First-principles data

With LDA (VWN), we obtain for Ti₃WRu₂ (space group P4/mmm) an electronic density of states near the Fermi level (within about 0.2 eV) of 0.590 states/eV per atom. Calculations on a neutral vacant Pt site (site 2 of 2) in RuPt₄NiGe₄ (space group Amm2) (30 atoms per supercell, pure elements as reference) with DFT-PBEsol yield an energy of formation of 1.2 eV. With DFT (LDA), we obtain for the (100) surface plane of Sc₄AsTe₃ (space group I4/mmm) (11.4-Å-thick slab) a work function of 3.7 eV. Calculations on the (001) surface plane of LuVO₄ (space group P2/c) (5.1-Å-thick slab) with HISS yield a theoretical band gap Eg of 5.3 eV. As measured, bulk LuVO4 (I41/amd) has a band gap of 3.8 eV (single crystal). Calculations on an atomically thin sheet of Ga₂Te₅ (space group Cmc2₁) (2 ML) with HSE06+D3 yield a mean nearest-neighbor separation of 2.658 Å, a vertical height h between the lowest and highest atoms of 10.91 Å and an average interlayer distance d of 6.849 Å. Calculations on the (101) surface plane of Nb₅Ir₄Pd (space group P4/mmm) (5.6-Å-thick slab) with r2SCAN+SOC yield a theoretical band gap Eg of 0.0 eV. Calculations on the (110) surface plane of Rb₂PdF₃Br (space group Amm2) (7.2-Å-thick slab) with DFT-r2SCAN yield a mean nearest-neighbor separation of 2.228 Å, a slab thickness between the outermost nuclei of 6.810 Å and a shortest interatomic distance of 1.964 Å. Calculations on the (100) surface plane of ordered Ni₂Ge₀.₅Si₀.₅ (space group Pmn2₁) (7.5-Å-thick slab) with MACE-MPA-0 (machine-learned potential) yield a surface energy σ of 1.8 J m-2. Calculations on Al at the Mo position (next to 5 Se and 1 Te) in NbMo₃Se₇Te (space group P1) (1 in every 6 substituted) with r2SCAN+D3(BJ)-ATM yield an electronic density of states near the Fermi level (within about 0.4 eV) of 0.497 states/eV per atom. Calculations on the (10-10) surface of LaCuGa (space group P-62m) (6.1 Å film) with DFT-HSE06 yield a theoretical band gap Eg of 0.0 eV. Calculations on Cu₂SiTe₃ (space group Cc) with revPBE0 yield a theoretical band gap Eg of 1.7 eV. Calculations on LaTaSi₃ (space group P6₃/mmc) with DFT-r2SCAN yield a lattice constant a of 6.210 Å, a unit cell dimension c of 5.804 Å, a ρ_calc of 6.923 g/cm3, a mean nearest-neighbor separation of 2.600 Å and a shortest interatomic distance of 2.414 Å. Calculations on the (010) surface of ScPdAg (space group Cmcm) (13.7 Å film) with DFT (LDA) yield a work function of 4.3 eV. Calculations on Ni₂Mo₃O₈ (space group P6₃mc) with r2SCAN+rVV10 yield a highest spin moment of any atom of 1.664 μ_B. In experiments on it, the ordered moment is 1.47 μB (hexagonal, polar honeycomb M2Mo3O8 type, single crystal, for Ni, 2 K, single-crystal neutron diffraction). With MS0, we obtain for a neutral N interstitial defect in Y₃TiGa₁₂ (space group P4/mmm) (supercell of 32 atoms) an electronic density of states near the Fermi level (within about 0.4 eV) of 0.392 states/eV per atom. With optB86b-vdW, we obtain for Bi at the Hg position (site 2 of 3) in ordered Hg₀.₆Zn₀.₄Se (space group Cm) (1 in every 9 substituted) (remark: doubtful: it includes the strain energy of another functional's geometry) an energy of substitution of 0.0 eV. With BEEF-vdW, we obtain for O substituting for B in W2B (space group I4/mcm) (12.5% O) an electronic density of states near the Fermi level (within about 0.4 eV) of 0.614 states/eV per atom. Calculations on Cd at the Pd position in La₂PdAgSb₄ (space group P4̄m2) (1 in every 4 substituted) with r2SCAN-L yield an electronic density of states near the Fermi level (within about 0.4 eV) of 0.433 states/eV per atom. With DFT-HSE06, we obtain for SrVAlS₄ (space group P4/nbm) a theoretical band gap Eg of 2.4 eV. Calculations on Al at the Ni position in HfCoNiSi₃ (space group R3m) (1 in every 4 substituted) with DFT-HSE06 yield an energy of substitution of 0.9 eV. With DFT-HSE06, we obtain for a neutral Pd-on-Fe antisite in Fe2RhPd (space group P4/mmm) (32-atom cell, from the pure elements) (remark: doubtful: it includes the strain energy of another functional's geometry) an energy of formation of -0.1 eV. With MACE-MPA-0 (machine-learned potential), we obtain for Cu₃AuLi₁₆ (space group I4/m) a C44 of 19.15 GPa, a highest Γ-point phonon frequency of the simulation cell of 376.5 cm-1, an energy of mixing ΔE_mix (reference states: AuLi₄ and CuLi₄, both in space group I4/m) of 0.026 meV per atom, a Poisson's ratio from the Hill-averaged bulk and shear moduli of 0.329, a polycrystalline longitudinal sound velocity of 3.744 km s⁻¹ and a vt (polycrystal) of 1.889 km s⁻¹. With DFT-HSE06, we obtain for the (111) surface plane of IrRh₃ (space group Pm3̄m) (6.6-Å-thick slab) (remark: doubtful: it includes the strain energy of another functional's geometry) a surface energy σ of 2.3 J m-2. With DFT-PBEsol, we obtain for Ti₃Mo₂Al (space group P4/mmm) a bulk modulus B of 154 GPa. With DFT-r2SCAN, we obtain for the (100) surface plane of Sc₄Ru₃Fe (space group I4/mmm) (4.5-Å-thick slab) a theoretical band gap Eg of 0.0 eV. With r2SCAN+rVV10, we obtain for a neutral Ni-on-Ga antisite defect in Sc₂NiGa (space group P4/mmm) (32 atoms per supercell, pure elements as reference) an energy of formation of 0.6 eV. With DFT-r2SCAN, we obtain for the (001) surface plane of HfCrP (space group Pnma) (14.9-Å-thick slab) an electronic density of states near the Fermi level (within about 0.2 eV) of 0.633 states/eV per atom, a near-EF spin polarization of 24.42 % and a highest spin moment of any atom of 1.694 μ_B. Calculations on a neutral vacant O site (site 4 of 4) in MgZrTa₂O₈ (space group P2) (supercell of 24 atoms) with HISS yield a theoretical widest DOS gap near the Fermi level EF of 3.739 eV and a theoretical energy gap between occupied and unoccupied states of 2.392 eV. Calculations on Fr₂TaCl₆ (space group Fm3̄m) with DFT-r2SCAN yield a lattice constant a of 10.55 Å, a ρ_calc of 4.747 g/cm3, a mean nearest-neighbor separation of 2.708 Å and a shortest interatomic distance of 2.414 Å. With optB88-vdW, we obtain for TiMoNi₂Al₄ (space group Pmm2) an electronic density of states near the Fermi level (within about 0.4 eV) of 0.679 states/eV per atom. With DFT-HSE06, we obtain for the (110) surface plane of Ca₂ZnGa₆ (space group C2/m) (20.1-Å-thick slab) an electronic density of states near the Fermi level (within about 0.2 eV) of 0.284 states/eV per atom. With optB86b-vdW, we obtain for a neutral vacant Yb site in YbMgSn (space group P31m) (27 atoms per supercell, pure elements as reference) (remark: doubtful: it includes the strain energy of another functional's geometry) an energy of formation of 2.8 eV.